Simulation summary

Crystal	Space group	System	Functional	Mean atomic volume [Å³ per atom]	measured
AgAl	#129	-	PET-OMAD-S (machine-learned potential)	16.3	AgAl (R-3m): volume 17.18 Å³/atom (diffraction)
MgCd3Pb2O8	#166	-	DFT-r2SCAN	14.0	-
ottemannite (Sn2S3)	-	+1.5% [010] uniaxial strain	DFT-r2SCAN	24.9	unstrained Sn2S3 (Pnma): volume 23.34 Å³/atom (diffraction)
SrSnO3	Pm-3m	at 10 GPa	rSCAN	12.6	SrSnO3 (Pnma) at ambient pressure: volume 13.13 Å³/atom (diffraction)
As2OSe2	#12	-	r²SCAN+D3(BJ)	21.7	-
CsGaC2S6	#148	-	DFT-r2SCAN	25.1	-
In2SnTeO8	#65	-	DFT-PBEsol	12.5	-
AgCrO2	#63	-	MACE-MPA-0 (machine-learned potential)	12.7	AgCrO2 (R-3m): volume 11.90 Å³/atom (diffraction)
La2ZnPdO6	#148	-	PET-OMat-S (machine-learned potential)	12.7	-
Pt2AgZn	#47	-	DFT-PBEsol	14.9	-
MgPt2Si	I4/mmm	-	DFT-HSE06	14.5	-
CuZnAs	#186	(11-20) plane strained biaxially by +0.8%	DFT-HSE06	18.3	-